DFT results

MACE-MPA-0 (machine-learned potential) run on MgSO4 (space group F-43m), at 1.5 GPa finished: cell volume per atom = 19.8 Å³/atom [expt.: MgSO4 (Pnma) at ambient pressure: volume = 11.35 Å³/atom (293 K, diffraction)]
PET-OMAD-S (machine-learned potential) run on hexagonal CdS (space group P6₃/mmc, No. 194) finished: shear modulus (VRH average) = 15.74 GPa, E_Hill = 44.25 GPa, elastic tensor component C11 = 103.9 GPa, elastic tensor component C12 = 65.17 GPa, elastic tensor component C13 = 57.36 GPa, elastic tensor component C33 = 135.7 GPa [expt.: CdS (P63mc): shear modulus = 15 GPa; CdS (hexagonal, P63mc): Young's modulus = 42 GPa (polycrystal, 293 K)]
PBEsol run on hexagonal Na₂Be₃S₄ (space group P6̄m2, No. 187), +2.4% biaxial strain in the (0001) plane finished: electron effective mass = 0.58 m_e
r²SCAN run on trigonal PbTa₄C₄Sn (space group P3m1, No. 156) finished: density of states within about 0.2 eV of the Fermi energy = 0.184 states/eV per atom
PBE run on monoclinic NaCrTeS₄ (space group P2/m, No. 10), -3% uniaxial strain along [010] finished: cell volume per atom = 23.5 Å³/atom
PET-OMat-S (machine-learned potential) run on trigonal Hg₃STe₂ (space group P3m1, No. 156) finished: shear modulus (VRH average) = 13.06 GPa, E_Hill = 34.98 GPa, elastic tensor component C11 = 56.40 GPa, elastic tensor component C12 = 25.88 GPa, elastic tensor component C13 = 24.66 GPa, elastic tensor component C33 = 63.74 GPa
PBEsol+D3 run on Au2AsPO8 (space group C2), +1% biaxial strain in the (001) plane finished: calculated minimum vertical band gap = 1.567 eV
MACE-MPA-0 (machine-learned potential) run on orthorhombic ordered Ta₁.₅Nb₁.₅Pb (space group Pmm2, No. 25) finished: bulk modulus K = 156 GPa
HSE06 run on LaFe3B4O12 (space group R32), -0.75% biaxial strain in the (0001) plane (remark: not the ground state) finished: magnetization M = 0.75 μB per atom
r²SCAN run on tetragonal Cs₂NaLaCl₆ (space group P4/mmm, No. 123), at 6 GPa finished: cell volume per atom = 28.1 Å³/atom
PBE+D3(BJ) run on trigonal In₉Al₂GaTe₃Se₉ (space group P31m, No. 157), +1% biaxial strain in the (0001) plane finished: cell parameter a = 7.063 Å, c-axis length = 16.81 Å, D_calc = 5.146 g/cc, mean NN distance = 2.663 Å, shortest Ga–neighbor distance in the first coordination shell = 2.632 Å, longest center-to-vertex distance in the Ga coordination polyhedron = 2.704 Å
PBE run on orthorhombic Co₂NiSi₆ (space group Cmmm, No. 65) (remark: doubtful: it includes the strain energy of another functional's geometry) finished: E_f = -0.44 eV atom⁻¹
HSE06@PBE run on CdZn3SeTe3 (space group P3m1), at 1.5 GPa finished: calculated minimum vertical band gap = 1.037 eV
PBEsol run on hcp Cr (space group P63/mmc) (remark: doubtful) finished: structural energy difference ΔE relative to the bcc phase = 419.9 meV per atom
PET-OMat-S (machine-learned potential) run on rhombohedral Ag₂Ni₃P (space group R3̄m, No. 166) finished: E_f = -0.11 eV atom⁻¹
PBEsol run on Re2Se3S, sheet, -1.5% biaxial strain in its plane finished: calculated minimum vertical band gap = 1.343 eV